Computed values

Task: estimate the DFT (PBEsol) result for Ge in C2/m.
Answer: lowest Γ-point phonon frequency excluding acoustic modes (imaginary reported as negative) 45.81 cm^-1, average lattice thermal conductivity at 300 K 18.25 W/(m·K) and average lattice thermal conductivity of the isotopically pure crystal at 300 K 19.49 W/(m·K)
Experiment gives Ge (Fd-3m) a thermal conductivity of 59.9 W/(m K) (near room temperature).

Task: estimate the hybrid DFT (HSE06) result for Al3CuLa in I4mm.
Answer: lowest Γ-point phonon frequency excluding acoustic modes (imaginary reported as negative) 109.8 cm^-1

Q: What does DFT (LDA) give for AlAuS2 in R-3m (remark: without LO-TO splitting)?
A: The top zone-centre optical mode is 489 cm^-1.

Task: estimate the TASK result for MoTa in C2/m.
Answer: DOS near EF (about ±0.2 eV) 0.591 states/eV per atom

Q: What does B3LYP give for CdV2O6 in Amm2 (on the lattice of ZnV2O6)?
A: The calculated energy gap is 3.7 eV.

Q: What does r2SCAN+D3(BJ) give for Ba2Cd2O2SeTe in P3m1?
A: The static εr is 11.

Q: What does DFT (r2SCAN) give for Si2Ta3W in Fmm2?
A: The total EPC strength λ is 0.600 and the electronic MFP λe (T = 300 K) is 3.288 nm.

Q: What does DFT (r2SCAN) give for Cd4MgS4Te in Imm2?
A: The cell volume per atom is 27 Å³/atom.

Q: What does GLLB-SC give for half-Heusler PbPtZr?
A: The CBM effective mass is 0.66 m0.

Q: What does DFT (r2SCAN) give for YScIn2N4 in P2/m (-1.2% biaxial strain in the (001) plane)?
A: The cell volume per atom is 13 Å³/atom.

Q: What does DFT (r2SCAN) give for GePd5Sb in P4/mmm?
A: The cell volume per atom is 16 Å³/atom.

Task: estimate the r2SCAN+rVV10 result for CoCr2O6Sn in R3.
Answer: formation energy -2.0 eV per atom

Q: What does DFT (LDA) give for AlMg4Sn in P4/mmm?
A: The DOS near EF (about ±0.2 eV) is 0.340 states/eV per atom.

Q: What does DFT (LDA) give for O3ScY in R3c?
A: The formation energy is -3.9 eV per atom.

Q: What does DFT (PBEsol) give for AgAlSe2O8 in C2/m?
A: The incompressibility is 45 GPa.

Task: estimate the r2SCAN+D3(BJ) result for rutile IrO2.
Answer: cell volume per atom 11 Å³/atom
In the lab, it shows a volume of 10.68 Å³/atom (diffraction).